{"formula": "FeSi-type ruthenium monosilicide", "sg": "#198", "xc": "HSE06@PBE", "remark": "doubtful: the k-points may have missed a band edge, or a crossing of bands", "theoretical maximum gap around the Fermi energy [eV]": 0.813, "theoretical gap between the highest occupied and lowest unoccupied levels [eV]": 0.813, "lab value": "band gap = 0.26 eV (electrical transport)"}
{"formula": "ordered Ge₀.₅SiSn₀.₅C", "sg": "#119", "case": "substitutional antimony impurity at the tin site, site fraction 1/5", "xc": "PBE", "length of lattice vector a [Å]": 3.536, "c-axis lattice parameter [Å]": 15.21, "average bond length at the dopant site (4 nearest neighbors) [Å]": 2.174, "relative change in volume per atom [%]": 0.187}
{"formula": "Si3 V1 W3 Zr2", "sg": "#38", "xc": "LAK", "D(E) averaged from about 0.4 eV below to about 0.4 eV above EF [states/eV per atom]": 0.642}
{"formula": "orthorhombic yttrium orthoaluminate", "case": "neutral aluminum-on-yttrium antisite, 40-atom supercell, referenced to the pure elements", "xc": "MACE-MPA-0 (machine-learned potential)", "formation energy E_f [eV]": 3.39}
{"formula": "ordered AlP₀.₂As₀.₆Sb₀.₂", "sg": "#8", "case": "(010) face, thickness t = 4.1 Å", "xc": "r2SCAN+D3(BJ)", "remark": "doubtful: it includes the strain energy of another functional's geometry", "specific surface energy [J/m²]": 0.77}
{"formula": "S1 Se1 W1", "sg": "#160", "case": "2D sheet, 3L", "xc": "LDA", "remark": "doubtful", "EA [eV]": 3.56}
{"formula": "zinc-blende ZnS", "case": "(110) face, thickness t = 5.7 Å", "xc": "PBEsol+D3", "remark": "doubtful: it includes the strain energy of another functional's geometry", "specific surface energy [J/m²]": 0.80}
{"formula": "Ge2 Mg6 Si1", "sg": "#71", "case": "(001) face, thickness t = 20.2 Å", "xc": "PBEsol", "theoretical E_gap [eV]": 0.20}
{"formula": "In1 N3 Sc1 Y1", "case": "slab model of the (010) surface, around 7 Å in thickness, indices relative to the ordered structure's axes, outermost Y exchanged for Bi", "xc": "PBE", "theoretical E_gap [eV]": 0.65}
{"formula": "Ag3 Mg1", "case": "slab model of the (100) surface, thickness ≈ 8 Å, Ca substituted for the outermost Mg", "xc": "LDA", "work function [eV]": 3.70}
{"formula": "CsCl-type SmCd", "xc": "r2SCAN", "total magnetic moment per atom [μB/atom]": 2.96, "lab value": "saturation moment per atom = 0.025 μB (polycrystal, 77 K, magnetization)"}
{"formula": "rutile (titanium dioxide)", "case": "(100) face, thickness t = 4.6 Å", "xc": "PBEsol", "EA [eV]": 4.70, "lab value": "TiO2 (rutile, P42/mnm): electron affinity = 3.9 eV (approximate)"}